First-principles data

At the DFT-r2SCAN level, cubic perovskite BaNbO₃ (at 10 GPa) shows a Poisson's ratio from the Hill-averaged bulk and shear moduli of 0.292, a longitudinal wave velocity of the polycrystalline aggregate of 7.306 km/s, a transverse acoustic velocity vT in polycrystalline form of 3.957 km/s and an elastic Debye temperature θD of 557.4 K.
According to PET-OMAD-S (machine-learned potential), HfZrBi (I4/mmm) has a compression modulus of 101 GPa.
At the DFT-r2SCAN level, ruthenium monoboride (P6̄m2) shows a basal-plane ρλ of 7.965 10⁻¹⁶ Ω m² and a product of resistivity and electron mean free path along the c direction of 24.95 10⁻¹⁶ Ω m².
At the HISS level, PdPt₅Ag₂ (Immm) (+0.8% uniaxial strain along [001]) shows a DOS near EF (about ±0.2 eV) of 0.594 states/eV per atom, an elastic strain energy of 0.390 meV atom⁻¹ and a longitudinal stress in uniaxial tension (+) or compression (−) of 1.201 GPa.
According to SevenNet-0 (machine-learned potential), ordered Sn₀.₄Si₀.₄Ge₀.₂ (Cm) has a longitudinal wave velocity of the polycrystalline aggregate of 4.099 km/s, a transverse acoustic velocity vT in polycrystalline form of 1.927 km/s and an elastic Debye temperature θD of 215.7 K.
According to DFT-HSE06, Ti₂CO (R3m) has a V/N of 10 Å³ per atom.
At the DFT-PBEsol level, Ti₂Co (I4/mcm) (remark: without LO-TO splitting) shows a highest optical phonon frequency at Γ of 296 1/cm.
According to HSE06+D3, Hf2S3Se (Pm) (-0.75% biaxial strain in the (100) plane) has a maximum first-shell Hf–neighbour separation r_max of 2.653 Å and an out-of-plane strain normal to (100) of 0.280 %.
At the DFT-HSE06 level, Ti₂TaNbC₄ (P2/m) shows a ΔEf of -0.9 eV atom⁻¹.
At the DFT-HSE06 level, VPdSi (P6₃/mmc) shows a total magnetic moment per atom of 0.9 μ_B/atom.
At the DFT-PBEsol level, Ga₆P₃SbAs₂ (Cm) shows a V/N of 22 Å³ per atom.
At the DFT-r2SCAN level, Sr2FeH6 (Fm-3m) (remark: doubtful) shows a hole conductivity effective mass (directional harmonic mean) of 9.113 m0.
At the DFT-PBEsol level, BaAg2Ge3 (P6/mmm) shows a V/N of 22 Å³ per atom.
At the DFT-r2SCAN level, TiIn3 (I4/mmm) shows an a-axis lattice constant of 4.185 Å, a unit cell dimension c of 9.596 Å, a calculated density of 7.751 g/cm3 and a mean NN distance of 2.959 Å.
According to DFT-PBEsol, FeCo₄Mn (P3m1) (remark: without LO-TO splitting) has a highest optical phonon frequency at Γ of 315 1/cm.
At the WC level, MgHfIrGa (F4̄3m) shows a hole conductivity effective mass (directional harmonic mean) of 0.533 m0.
At the PET-OMAD-S (machine-learned potential) level, PbCd₂Se₃ (Imm2) shows a highest zone-center phonon frequency of the computed cell of 181.4 1/cm.
According to DFT-r2SCAN, rubidium orthoarsenate (P6₃) has a compression modulus of 8 GPa.
According to DFT-PBEsol, Sc₅YN₆ (P2/m) has a V/N of 12 Å³ per atom.
According to DD-PBE0, CsSnF₂Br (Cm) (+1.5% uniaxial strain along [010]) has a calculated electronic band gap of 5.1 eV.
At the DFT-PBEsol level, HgMg3S2Se2 (Pmm2) shows a G_VRH of 15.70 GPa, an E_Hill of 42.85 GPa, a Poisson's ratio from the Hill-averaged bulk and shear moduli of 0.365, a longitudinal wave velocity of the polycrystalline aggregate of 4.228 km/s and a transverse acoustic velocity vT in polycrystalline form of 1.951 km/s.
According to DFT-PBEsol, double perovskite Ba₂ScTaO₆ has a calculated density of 7.211 g/cm3, a mean NN distance of 2.185 Å, an a-axis lattice constant of 8.191 Å and a ⟨d⟩ from the Ba site to its 8 NNs of 2.896 Å. In experiments on it, a = 8.231 Å (X-ray powder diffraction).
At the GW (G0W0@r2SCAN) level, ordered Mg₀.₂₅Zn₀.₇₅S (P4̄3m) shows a calculated minimum direct band gap of 3.902 eV. Measurements on Mg0.25Zn0.75S (alloy, P63mc) find a band gap of 3.95 eV (film, 300 K, optical transmission).
According to HSEsol, Mg3ZnO4 (C2/m) (+0.75% biaxial strain in the (100) plane) has a calculated electronic band gap of 5.0 eV.
According to HSEsol, Ba₆HfO₈ (Fm3̄m) has a calculated electronic band gap of 3.7 eV.
According to DFT-r2SCAN, NiAuCu2Sn8 (I4/mmm) has a DOS near EF (about ±0.4 eV) of 0.412 states/eV per atom.
At the HSE03 level, HgScAu2Si2 (Amm2) shows a calculated electronic band gap of 0.0 eV.
According to PET-OMat-S (machine-learned potential), LiAg (R3̄m) has a ΔEf of -0.2 eV atom⁻¹.
According to DFT-PBEsol, InGa₂AsSb₂ (I4̄m2) (remark: without LO-TO splitting) has a highest optical phonon frequency at Γ of 229 1/cm.
At the DFT-HSE06 level, Pb3CdSnS5 (R3m) (+0.5% uniaxial strain along [0001]) shows a calculated electronic band gap of 0.8 eV.
According to DFT-r2SCAN, CuIn₂PS₂ (I4̄m2) (remark: doubtful: the gap is so narrow that the bands may be inverted) has a hole conductivity effective mass (directional harmonic mean) of 0.172 m0.
At the DFT-r2SCAN level, Fe₂Pt₃Ni (C2/m) shows a V/N of 14 Å³ per atom.